First-principles data

Calculations on Mo4S7Se (Cm) with r²SCAN+D3(BJ) yield a computed lowest direct bandgap of 1.542 eV. With DFT-LDA, we obtain for cubic diamond (carbon) (pressurized to 1.5 GPa) a ν (Hill average) of 0.083, a polycrystalline longitudinal elastic wave velocity vl of 18.22 km/s, an aggregate shear-wave velocity VS of 12.28 km/s and a θD from the mean sound velocity of 2263 K. As measured, C (Fd-3m) at ambient pressure has a Poisson's ratio of 0.0691 (single crystal). As measured, C (diamond, Fd-3m) at ambient pressure has a longitudinal speed of sound of 18000 m/s, or 18 km/s, a transverse speed of sound of 12.3 km/s (derived from measured elastic constants) and a Debye temperature of 2230 K (limit as T approaches 0 K). Calculations on SiGe (P3̄m1) with revPBE yield an average volume per atom of 22.4 Å3/atom. With PET-OMAD-S (machine-learned potential), we obtain for YScAlN₃ (P3m1) (uniaxial strain ε = +2.4% along [11̄00]) a lowest Γ-point phonon frequency excluding acoustic modes (imaginary reported as negative) of 132.1 cm-1. With WC, we obtain for α-zirconium monosilicide a N(E) within ~0.2 eV of EF of 0.264 states/eV per atom. Calculations on MgZnAl4O8 (F-43m) with DFT (PBE) yield a compression modulus of 185 GPa. Calculations on Sc₅InN₆ (P2/m) ((001) plane strained biaxially by +1.6%) with r2SCAN meta-GGA yield an effective mass of electrons of 0.33 m₀. Calculations on TiMoSi₄ (Amm2) ((001) plane strained biaxially by +3%) with DFT (PBE) yield an average volume per atom of 14.5 Å3/atom.